DFT results

Calculations on a radium dopant on a cesium site (Ra_Cs) in tetragonal CsZn4As3 (space group P4/mmm, No. 123) (substitution level 1/4) with PET-MAD-S 1.6+D3(BJ) (machine-learned potential) yield a substitution energy of -0.95 eV.
Calculations on an antimony dopant on a polonium site (Sb_Po) (site 2 of 2) in hexagonal Cs3PoSe (space group P-6, No. 174) (substitution level 1/6) with LDA yield a net spin magnetisation per cell of 1 Bohr magnetons and a maximum local spin moment of 0.698 Bohr magnetons.
Calculations on V substituting for Cr (14-fold site) in Cr (space group Pm-3n) (1 in 32) with PET-OMAD-S (machine-learned potential) yield a substitution energy of -0.14 eV.
Calculations on a lanthanum dopant on a calcium site (La_Ca) in tetragonal Ca2Pt3CuGa4 (space group P-4m2, No. 115) (substitution level 1/8) with HSE06 yield a substitution energy of -0.78 eV.
Calculations on ZrGe (space group Pnma) with HISS (remark: doubtful: the average over energy may be far from the value at the Fermi level itself, and can even change the other way) yield a DOS within ~0.4 eV of EF of 0.212 states/eV per atom.
Calculations on tetragonal Mg3AgCu2 (space group P4/mmm, No. 123) with PBEsol yield a lowest ω_opt(Γ) (< 0 if imaginary) of 90.19 cm⁻¹.
Calculations on an aluminum dopant on a zinc site (Al_Zn) in tetragonal ordered Mg0.25Cd0.25Zn0.5S (space group I-42m, No. 121) (substitution level 1/8) with r2SCAN yield a computed widest DOS gap near the Fermi level EF of 2.566 eV and a computed HOMO-LUMO energy gap ΔEHL of 0.000 eV.
With r²SCAN+rVV10, we obtain for LaAgSeTe (space group R-3m) a reciprocal of the direction-averaged inverse hole effective mass of 0.722 m0.
Calculations on the (110) surface of NbWO4 (space group I41md) (4.9 Å film) with r2SCAN yield a surface energy σ of 1.49 J/m2.
Calculations on the (110) surface of MnRu2Sn (space group Fm-3m) (4.3 Å film) with r²SCAN+rVV10 (remark: not the ground state; doubtful) yield a net magnetization of 0.52 μB per atom.
Calculations on a chlorine dopant on a fluorine site (Cl_F) (site 1 of 2) in orthorhombic NaCoF3 (space group Cmcm, No. 63) (substitution level 1/18) with r²SCAN+rVV10 (remark: doubtful: the cell isn't fully relaxed) yield a net spin magnetisation per cell of 18 Bohr magnetons and a maximum local spin moment of 2.693 Bohr magnetons.
Calculations on tetragonal ordered Ta1.5Nb0.5Mn (space group P4/mmm, No. 123) with SevenNet-l3i5 (machine-learned potential) yield a shear modulus (VRH average) of 21.57 GPa, an isotropic Young's modulus in the Voigt–Reuss–Hill (VRH) scheme of 62.55 GPa, a C11 of 263.3 GPa, a C12 of 170.6 GPa, a C13 of 189.4 GPa and a C33 of 256.1 GPa.
With GFN1-xTB (tight binding), we obtain for Pb6Te3Se2S (space group Pmm2) a highest Γ-point phonon frequency of the simulation cell of 252.3 cm⁻¹.
With PBE0, we obtain for a neutral missing oxygen atom (v_O) (site 2 of 4) in triclinic sodium orthotitanate (space group P-1, No. 2) (36-atom supercell) a computed widest DOS gap near the Fermi level EF of 2.898 eV and a computed HOMO-LUMO energy gap ΔEHL of 2.890 eV.
With PBEsol, we obtain for an iridium dopant on a rhodium site (Ir_Rh) (next to 12 Rh) in tetragonal Rh3Pd (space group P4/mmm, No. 123) (substitution level 1/24) a DOS within ~0.4 eV of EF of 1.421 states/eV per atom.
In the lab, HfO2 (P21/c) shows a volume of 11.53 Å³/atom (diffraction). Calculations on cotunnite hafnium oxide (space group Pnma, No. 62) with r²SCAN+rVV10 yield an average volume per atom of 9.8 Å³ per atom.